We ran PBEsol+D3 on Mg3CdZn2O6 [Cm] (+2.4% biaxial strain in the (001) plane) and found that its volume is 12.6 Å³/atom.
We ran r2SCAN on Ti2MoN3 [Immm] and found that its volume is 9.7 Å³/atom.
We ran GFN1-xTB (tight binding) on Al₂AsP [R3m] ((0001) in-plane biaxial strain of -2.4%) and found that its volume is 20.7 Å³/atom.
We ran PBE on In2ScAlO6 [Cm] (-2% uniaxial strain along [100]) and found that its volume is 12.2 Å³/atom.
We ran MACE-MPA-0 (machine-learned potential) on InN₅Sc₃Y [Imm2] and found that its volume is 12.5 Å³/atom.
We ran PBE on Ag₅CuSn₂ [Pmm2] (uniaxial strain ε = +1.5% along [100]) and found that its volume is 18.7 Å³/atom.
When Hf2ZrTiO8 [P2] (+1% biaxial strain in the (001) plane) is calculated with PBEsol, the volume is 13.4 Å³/atom.
We ran PET-MAD-S 1.6 (machine-learned potential) on cadmium telluride [P6₄22] (uniaxial strain ε = +1% along [0001]) and found that its volume is 31.4 Å³/atom. As measured, unstrained CdTe (F-43m) has a volume of 34.01 Å³/atom (diffraction).
We ran PBE on C₂Ge₂Si₃Ta [P3m1] (at 4 gigapascals) and found that its volume is 14.1 Å³/atom.
We ran SevenNet-l3i5 (machine-learned potential) on Al₃O₆Y [C2/m] and found that its volume is 11.7 Å³/atom.
We ran PBE on double perovskite Ba₂MoO₆Zn (at 4 gigapascals) and found that its volume is 13.4 Å³/atom.
When Pb3Ti2SnO9 [Cm] (+0.75% biaxial strain in the (001) plane) is calculated with MACE-MPA-0 (machine-learned potential), the volume is 14.9 Å³/atom.
We ran PET-OMat-S (machine-learned potential) on Al₃NiPdY [P6₃/mmc] and found that its volume is 16.9 Å³/atom.
We ran PBE on BP₂Sc [Cm] and found that its volume is 15.9 Å³/atom.
We ran WC on Cd₆S₅Se [P3m1] and found that its volume is 25.2 Å³/atom.
When GaInN₃Sc [P3m1] is calculated with LDA, the volume is 10.9 Å³/atom.